Simulation summary

formula & space group & functional & result & experiment \\
\hline
rock-salt EuTe & Fm-3m & LAK & Eu spin moment 6.93 Bohr magnetons & ordered moment 6.94 μB (NaCl type, for Eu, extrapolated to 0 K) \\
B2 HfCo & Pm-3m & optB86b-vdW & enthalpy of formation -0.4 eV atom⁻¹ & formation enthalpy -85.7 kJ/mol, or -0.444 eV per atom (by direct synthesis calorimetry) \\
α-strontium aluminate & - & r2SCAN+D4 & calculated direct gap Eg^dir 5.05 eV & band gap 6.5 eV \\
pyrite-type nickel disulfide & - & r2SCAN-L & enthalpy of formation -0.4 eV atom⁻¹ & formation enthalpy -131.4 kJ/mol (298 K) \\
Cd1 Cs1 Gd1 Se3 & No. 63 & HSEsol & mean atomic volume 31 Å³/atom & volume 31.48 Å³/atom (153 K, diffraction) \\
blue gold (AuIn2) & - & revPBE+D3 & bulk modulus K 65 GPa & - \\
Au2 Er1 & No. 139 & LDA & mean atomic volume 19 Å³/atom & volume 19.94 Å³/atom (diffraction) \\
CsCl-type TiFe & - & HSE06+D3 & enthalpy of formation -0.1 eV atom⁻¹ & formation enthalpy -45 kJ/mol (298 K, solution calorimetry in liquid Al) \\
L12 PtCu3 & - & vdW-DF3-opt2 & enthalpy of formation -0.1 eV atom⁻¹ & formation enthalpy -43.2 kJ/mol \\
alunite (KAl3(SO4)2(OH)6) & - & rev-vdW-DF2 & single-crystal elastic constant C33 74.5 GPa; single-crystal elastic constant C44 46.8 GPa; single-crystal elastic constant C66 69.3 GPa & - \\
Heusler Ni2HfAl & Fm-3m & RPBE & unit cell dimension a 6.145 Å & a = 6.081 Å (Cu2MnAl type) \\
L12 CoPt3 & - & PBEsol & bulk modulus K 266 GPa & - \\